compound & symmetry & experimental value & theory & remark & enthalpy of formation [eV atom⁻¹] \\
\hline
ScZrPd6 & P4/mmm & - & vdW-DF3-opt1 & doubtful: it includes the strain energy of another functional's geometry & -0.90 \\
hexagonal PdAu$_3$ & #194 & PdAu3 (alloy, Fm-3m): formation enthalpy -32 kJ/mol (298 K, direct reaction calorimetry) & r2SCAN+rVV10 & - & -0.08 \\
monoclinic Al$_2$Si$_2$O$_7$ & #12 & Al2Si2O7 (metakaolinite): formation enthalpy -3341 kJ/mol (298 K) & r2SCAN+D3(BJ) & - & -3.11 \\
rhombohedral ordered Sr$_{0.5}$Ca$_{1.5}$Pb$_3$Ga & #160 & - & r²SCAN & - & -0.36 \\
MoSnPt2Se8 & P2/m & - & r2SCAN+rVV10 & - & -0.38 \\
monoclinic NiC$_2$N$_2$Se$_2$ & #12 & - & r2SCAN+rVV10 & - & 0.20 \\
Nb4MoSi & Cmmm & - & PET-OMat-S (machine-learned potential) & - & -0.16 \\
rhombohedral LaCaPTe & #160 & - & DFT-LDA & - & -1.58 \\